Simulation summary

At the DFT-r2SCAN level, Mg3RuO5 (C2/c) shows a mean atomic volume of 10.2 Å³/atom.
According to r2SCAN+rVV10, Bi2 Cu2 O5 (C2/m) has a mean atomic volume of 13.2 Å³/atom.
According to r2SCAN+U, Fe2GaO4 (P41) has a mean atomic volume of 10.6 Å³/atom.
According to DFT-r2SCAN, Hf3O4H4 (P21/m) has a mean atomic volume of 8.9 Å³/atom.
At the r2SCAN+rVV10 level, MoNi2ZnP3 (Pm) shows a mean atomic volume of 13.4 Å³/atom.
Measurements on NaGaH4 (Cmcm) find a volume of 13.32 Å³/atom (diffraction). At the r2SCANh level, sodium gallium hydride (NaGaH4) (Cmcm) shows a mean atomic volume of 13.0 Å³/atom.
According to r2SCAN+rVV10, Mg3O2Se (Cmcm) has a mean atomic volume of 13.9 Å³/atom.
At the r2SCAN+rVV10 level, Se5 Zr3 (P-1) shows a mean atomic volume of 23.9 Å³/atom.
According to DFT-r2SCAN, Al2 La1 V1 (R-3m) has a mean atomic volume of 23.9 Å³/atom.
According to DFT-r2SCAN, B4 Co4 La1 Th1 (Cmmm) has a mean atomic volume of 12.8 Å³/atom.
At the DFT-r2SCAN level, Ta3Mo4C3 (I4/mmm) (no spin) shows a mean atomic volume of 13.0 Å³/atom.
According to DFT-r2SCAN, Al3 C2 Zr5 (Cmcm) has a mean atomic volume of 17.3 Å³/atom.